First-principles data

Within r²SCAN, GaRb3F6 in P-1 is found to have a theoretical band-gap energy of 6.83 eV.
PtZrS3Te in P3m1 was studied in HISS, where its theoretical band-gap energy equals 0.00 eV.
Within HSE, Si5C3 in R3m (+2% uniaxial strain along [0001], other dimensions held) is found to have a theoretical band-gap energy of 0.00 eV.
RbN3 in R-3m was studied in evGW0@r2SCAN, where its theoretical band-gap energy equals 7.11 eV.
Within HSEsol+SOC, AgCuScNaCl6 in R3 is found to have a theoretical band-gap energy of 3.72 eV.
VNbSc2O7 in Cm was studied in HISS, where its theoretical band-gap energy equals 4.29 eV.
Within HSE12s, AlSrBaGe in Amm2 is found to have a theoretical band-gap energy of 0.00 eV.
Cd2OTe in I-42d (+1.5% biaxial strain in the (001) plane) was studied in HSE, where its theoretical band-gap energy equals 0.46 eV.
LaAsO4 in I4_1/amd was studied in HSE, where its theoretical band-gap energy equals 6.10 eV.
Within GGA-PBEsol, AlSc2Ga2N5 in R-3m is found to have a theoretical band-gap energy of 0.76 eV.
Within DFT-LDA, SrMgCuGa in R3m is found to have a theoretical band-gap energy of 0.00 eV.
Al3GaP3Sb in P3m1 was studied in HSE, where its theoretical band-gap energy equals 0.58 eV.
In3Cd2NaBa6 in Immm ((010) biaxial strain, ε = +2%) was studied in HISS+SOC, where its theoretical band-gap energy equals 0.00 eV.
Within HSE12, TaNbPd in P4/nmm is found to have a theoretical band-gap energy of 0.00 eV.
Within HSE06+D3(BJ), SiP in P-3m1 ((0001) biaxial strain, ε = -1%) is found to have a theoretical band-gap energy of 1.08 eV. When unstrained SiP (Cmc21) is measured, the band gap is 1.71 eV.
Within GGA-PBEsol, LaAlSeS in Pm (+1.6% biaxial strain in the (001) plane, other dimensions held) is found to have a theoretical band-gap energy of 0.25 eV.
SnPbGe2Si8 in P1 was studied in MN15, where its theoretical band-gap energy equals 1.80 eV.
Within TM, MoMnTa8 in P-1 is found to have a theoretical band-gap energy of 0.00 eV.
Ni3Mo2NbTi6 in Cmmm was studied in HSE, where its theoretical band-gap energy equals 0.00 eV.
Within r²SCAN, NbAlSr2O6 in I4/m (+2.4% uniaxial strain parallel to [110]) (remark: doubtful) is found to have a theoretical band-gap energy of 3.38 eV.
Within HSE, Hg2SeTe in R3m ((11-20) in-plane biaxial strain of +4.5%, no out-of-plane cell relaxation) is found to have a theoretical band-gap energy of 0.00 eV.
Within HISS, ZnCoZrSc in P4mm is found to have a theoretical band-gap energy of 0.00 eV.
Ga4Mn in Im-3m ((001) biaxial strain, ε = -1%) was studied in HISS, where its theoretical band-gap energy equals 0.00 eV. In experiments on unstrained Ga4Mn (Im-3m), the band gap is 0 eV (a metal, no gap).
MoVSi2 in Pmm2 was studied in DFT-LDA, where its theoretical band-gap energy equals 0.00 eV.
LuNaO2 in P6_3/mmc (-1% uniaxial strain parallel to [1-100]) was studied in B1WC, where its theoretical band-gap energy equals 5.06 eV.
Within HISS, Mg2C3 in C2/m (+3% biaxial strain in the (100) plane) is found to have a theoretical band-gap energy of 1.95 eV.
NiCo2W in P4/mmm (same cell size and shape as TiCo2Ni) was studied in DFT-LDA, where its theoretical band-gap energy equals 0.00 eV.
Within HSE, Ba3SrAg4Se6 in Cm (-0.5% biaxial strain in the (100) plane) is found to have a theoretical band-gap energy of 1.99 eV.
Within HSE, Ba3Sc2Cu2O5Te2 in I4/mmm is found to have a theoretical band-gap energy of 2.31 eV.
Within HSE, YLiS2 in I4_1/amd is found to have a theoretical band-gap energy of 2.94 eV.
Within HSE, AgPtCa6 in Amm2 (+2.25% uniaxial strain parallel to [010]) is found to have a theoretical band-gap energy of 0.00 eV.
WCs2O2S2 in C2/c ((001) in-plane biaxial strain of -2.25%, no out-of-plane cell relaxation) was studied in HSE, where its theoretical band-gap energy equals 3.66 eV.